Formula & Space group & Case & experimental value & Functional & V/N [Å³ per atom] \\
\hline
ordered Zr$_{0.5}$Ti$_{0.5}$Au$_4$ & P4/m & - & - & PET-OMAD-S (machine-learned potential) & 17.0 \\
VTaCB & P$\bar{6}$m2 & - & - & BEEF-vdW & 12.7 \\
BaRhAs2 & R-3m & - & - & DFT-PBEsol & 22.0 \\
NiAs-type RhBi & P63/mmc & - & volume 20.55 Å³/atom (diffraction) & DFT-PBEsol & 20.6 \\
Cu3Au-type Pt$_3$In & - & -0.8% biaxial strain parallel to (111) & unstrained Pt3In (Pm-3m): volume 15.86 Å³/atom (diffraction) & r²SCAN+D3(BJ) & 15.8 \\
InGa3P2Sb2 & R3m & - & - & DFT (LDA) & 25.0 \\
ZrAg$_5$Sb & P4/mmm & - & - & DFT-HSE06 & 20.9 \\
ordered In$_{0.25}$Al$_{0.75}$As & P$\bar{4}$3m & -0.8% uniaxial strain parallel to [001] & - & PET-MAD-S 1.6 (machine-learned potential) & 24.1 \\